| Compound | Symmetry | System | observed | Method | Result |
|---|---|---|---|---|---|
| rocksalt sodium hydride | - | - | volume 14.53 Å³/atom (diffraction) | PBE0 | volume 13.9 Å³/atom |
| tetragonal lanthanum carbide | - | - | formation enthalpy -17 kcal/mol (298 K) | RPBE | formation energy -0.17 eV/atom |
| scheelite-type strontium tungsten oxide | - | geometry optimized with r2SCAN | - | G₀W₀@HSE06 | calculated least direct gap 7.40 eV |
| EuO | Fm-3m | - | bulk modulus 97 GPa (halite, 298 K, isothermal, K' fixed at 4) | vdW-DF-cx | bulk modulus 110 GPa |